First-principles data

formula, symmetry, case, method, remark, result, expt.
InGa3Al2P6, "R3, no. 146", -, HSE06@PBE, -, calculated smallest direct gap 2.153 eV, -
KBe2BO3Cl2, "R32, no. 155", -, PBE, -, orientationally averaged effective hole mass (harmonic average) 2.140 m_e, -
Ti3SiS8, "C2/m, no. 12", -, SevenNet-0 (machine-learned potential), -, wavenumber of the lowest-lying optical phonon at the Brillouin zone centre (negative if imaginary) -164.8 cm^-1, -
zinc telluride, "F-43m, no. 216", -0.8% biaxial strain in the (001) plane, PBEsol, doubtful, one-third of the trace of the high-frequency dielectric tensor 9.090; long-wavelength refractive index n∞ averaged over polarisation directions 3.015, "unstrained ZnTe (sphalerite, F-43m): electronic permittivity = 7.28; unstrained ZnTe (zincblende, F-43m): refractive index = 2.8 (at 1030 nm)"
Sn2CdSeTe2, "P3m1, no. 156", -, PBE, doubtful, density of electronic states g(E) within roughly 0.2 eV on either side of the Fermi level 0.058 states/eV per atom, -
cubic perovskite lead metastannate, "Pm-3m, no. 221", at 8 GPa, PBE, -, cell volume per atom 13.4 Å^3/atom, PbSnO3 (Fd-3m) at ambient pressure: volume = 15.39 Å³/atom (diffraction)
AlWMo2, "P2/m, no. 10", -, PBEsol, -, cell volume per atom 15.2 Å^3/atom, -
AlTaSe4, "P-6m2, no. 187", -, PBE+D3(BJ), -, cell volume per atom 20.9 Å^3/atom, -
LaSc2BiO6, R32, -, PBEsol, -, mass density 6.804 g/cm³; average nearest-neighbor distance ⟨dNN⟩ 2.130 Å; a-axis lattice constant 5.734 Å; c-axis lattice parameter 13.72 Å; mean Sc-site bond distance (CN = 6) 2.085 Å, -
CsCrP2Te7, "C2, no. 5", "+2% uniaxial strain along [100], other dimensions held", PBE, -, maximum local spin moment 2.860 Bohr magnetons; E_strained − E_unstrained 1.600 meV per atom; uniaxial tensile stress (negative in compression) 0.662 GPa, -
Au2CuInSn, "P3m1, no. 156", -4.5% biaxial strain in the (11-20) plane, PBE, -, density of electronic states g(E) within roughly 0.2 eV on either side of the Fermi level 0.322 states/eV per atom; E_strained − E_unstrained 18.29 meV per atom; mean in-plane stress σ∥ (positive = tensile) -3.485 GPa, -
KCuTiN2, "P-4m2, no. 115", -0.5% biaxial strain in the (001) plane, LDA, -, cell volume per atom 14.8 Å^3/atom, -
ordered Ge0.5Si0.5O2, "C2, no. 5", C2 order with 12% unlike pairs, HSE06, doubtful: it includes the strain energy of another functional's geometry, total energy minus that of the C2 configuration in which 75% of pairs are unlike -12.99 meV per atom, -
Sc2GaAlN4, "R3m, no. 160", at 9 GPa, PET-OMat-S (machine-learned potential), -, cell volume per atom 9.9 Å^3/atom, -
antifluorite K2Se, Fm-3m, -, r2SCAN, -, mass density 2.301 g/cm³; average nearest-neighbor distance ⟨dNN⟩ 3.327 Å; a-axis lattice constant 7.684 Å; mean Se-site bond distance (CN = 8) 3.327 Å, "density = 2.29 g/cm³, a = 7.692 Å (antifluorite)"
MnFe2CoNi8, "P4/mmm, no. 123", -1.5% uniaxial strain along [001], MEAM (force field), -, E_strained − E_unstrained 1.399 meV per atom; uniaxial tensile stress (negative in compression) -2.649 GPa, -